Computed values

| crystal | symmetry | system | functional | remark | result | measured |
|---|---|---|---|---|---|---|
| K2NiF4-type rubidium tetrachlorocadmate | - | neutral vacant Cd site, 35-atom cell, μi = μi(pure element) | PET-OMat-S (machine-learned potential) | - | formation energy 5.12 eV | - |
| CaAl2Si2 | P-3m1 | (11-20) surface, 6.2 Å film | PET-OMAD-S (machine-learned potential) | - | surface formation energy 1.01 J/m² | - |
| IrRuO4 (100) surface | P-42_1m | film thickness 8.9 Å | DFT-r2SCAN | - | density of states N(E) averaged over approximately EF ± 0.2 eV 0.752 states/eV per atom | - |
| SnTiSr2O6 | I4/m | neutral Ti antisite on the Sr site, 30-site supercell | DFT-PBE | - | average displacement of first-nearest-neighbor atoms away from the defect site -0.109 angstrom; largest displacement magnitude among host-lattice atoms 1.319 angstrom | - |
| NbSSe | - | Br substitutional on Se in a sheet, dopant: Br, 25% | RPBE | doubtful | workfunction 5.63 eV | - |
| Pd4Pt2GeSi2 (110) surface | Amm2 | film thickness 6.9 Å | SevenNet-l3i5 (machine-learned potential) | - | surface formation energy 1.15 J/m² | - |
| BiSbTe3 | C2/m | two-dimensional structure, 1L | DFT-HSE06 | - | theoretical band-gap energy 1.17 eV | - |
| CuAuLi4Sb2 | R3m | - | DFT (LDA) | doubtful: it includes the strain energy of another functional's geometry | formation enthalpy -0.50 eV atom⁻¹ | - |
| B3NP2 | Imm2 | neutral P antisite on the B site (next to 2 N), 30-atom cell, μi = μi(pure element) | MACE-MPA-0 (machine-learned potential) | - | formation energy 1.20 eV | - |
| Hf4ZrSe10 | C2/m | - | r2SCAN+D3(BJ) | - | lattice parameter along the a axis 13.98 angstrom; lattice parameter b 3.757 angstrom; cell parameter along the c axis 14.39 angstrom; crystal density 7.012 g/cm³; mean NN distance 2.662 angstrom; angle between the a and c axes of the conventional cell 92.22 ° | - |
| chalcopyrite CGSe (110) surface | - | film thickness 8.0 Å | DFT-PBE | - | theoretical lowest direct band-gap energy E_dir 0.995 eV | bulk CuGaSe2 (I-42d): band gap = 1.7 eV (experimental value quoted from Samanta) |
| Al5P2As3 | I-4m2 | - | DFT-PBEsol | - | elastic constant C13 59.04 GPa; elastic constant C33 115.1 GPa; elastic constant C44 54.22 GPa; Poisson's ratio (Hill) 0.273; empirically estimated Vickers hardness 6.315 GPa; speed of sound (longitudinal, polycrystalline) 6.467 km s⁻¹ | - |
| VCrH | Cm | (010) surface, 4.3 Å film | DFT-PBE | - | workfunction 3.69 eV | - |
| MoTaSSe3 | P3m1 | neutral vacant Mo site, 24-atom cell, μi = μi(pure element) | DFT-PBE | doubtful: it includes the strain energy of another functional's geometry | formation energy 5.29 eV | - |
| Nb6As5P | C2 | S substituting for As (site 1 of 3), 1 in 15 | DFT-PBE | doubtful: it includes the strain energy of another functional's geometry | energy of substitution -0.69 eV | - |
| cobalt metal | - | (111)-cut slab, approx. thickness 14 Å, Rh instead of the outermost Co | DFT-PBE | - | density of states N(E) averaged over approximately EF ± 0.2 eV 1.268 states/eV per atom; DOS spin polarization near EF -45.60 %; largest single-site spin moment (m_max) 1.806 μB | - |